- Y4Rh3Pt9 (R-3m): DFT (r2SCAN) bulk modulus 189 GPa
- Fe2USiC (Cmcm): DFT (r2SCAN) bulk modulus 143 GPa
- W7Ti2N10 (Pm): DFT (r2SCAN) bulk modulus 342 GPa
- Y7As3Se6 (R-3): DFT (r2SCAN) bulk modulus 54 GPa
- α-oxovanadium(IV) sulfate (P4/n): DFT (r2SCAN) bulk modulus 50 GPa
- Zr3CeC2N2 (P21/m): DFT (r2SCAN) bulk modulus 211 GPa
- Sr3Al10Si2 (I4/mmm): DFT (r2SCAN) bulk modulus 60 GPa
- LaSb3S6 (P21/m): r2SCAN+rVV10 bulk modulus 33 GPa
- TaO2F (tantalum dioxide fluoride) (R32): DFT (r2SCAN) bulk modulus 107 GPa; vs expt.: TaO2F (Pm-3m): bulk modulus = 36 GPa
- Pr2Ni15 (R-3m): DFT (r2SCAN) bulk modulus 161 GPa
- Pd2Ru5 (R-3m): DFT (r2SCAN) bulk modulus 277 GPa
- SnTi2O6 (C2/c): DFT (r2SCAN) bulk modulus 204 GPa
- TlPt6Mg5 (P4/mmm): DFT-PBEsol bulk modulus 136 GPa
- GaCu2Pd5 (P4/mmm): DFT (r2SCAN) bulk modulus 175 GPa
- Sc2Mo2AlC2Cl (P63/mmc): DFT-PBEsol bulk modulus 150 GPa
- GaCo3Fe2 (P-3m1): DFT (r2SCAN) bulk modulus 208 GPa
- Zn3AlAsS3 (Pmn21): DFT (r2SCAN) bulk modulus 73 GPa
- inverse spinel cupric ferrite (Imma): DFT (r2SCAN) bulk modulus 179 GPa
- Zr5Sb4 (P63/mcm): DFT-PBEsol bulk modulus 119 GPa
- V4Mg4Li3KSi16O48 (P-1): DFT (r2SCAN) bulk modulus 52 GPa
- ThCr4La11N20 (C2): DFT (r2SCAN) bulk modulus 131 GPa
- Sn14Ni16Zr15Sb2 (Fmm2): DFT (r2SCAN) bulk modulus 126 GPa
- MgNi4Sn (F-43m): DFT (r2SCAN) bulk modulus 153 GPa
- Co2FeTiSb2 (P-4m2): DFT (r2SCAN) bulk modulus 140 GPa
- CuReO4 (Cmcm): DFT (r2SCAN) bulk modulus 32 GPa; vs expt.: CuReO4 (I41cd): bulk modulus = 26 GPa (295 K, synchrotron X-ray diffraction in a diamond anvil cell with helium)
- Sc2Be15Si2 (R-3m): DFT (r2SCAN) bulk modulus 118 GPa
- Ga2Ni2YCa (P4mm): DFT (r2SCAN) bulk modulus 67 GPa
- Sr2ZnAsN (P4/mmm): DFT (r2SCAN) bulk modulus 64 GPa
- Hf9N10H2 (P-1): DFT (r2SCAN) bulk modulus 238 GPa
- Pd6LaCa (P4/mmm): DFT (r2SCAN) bulk modulus 113 GPa
- triclinic niobium trisulphide: r2SCAN+D4 bulk modulus 43 GPa
- Ga10Zn6Ge9N26 (P3): DFT (r2SCAN) bulk modulus 181 GPa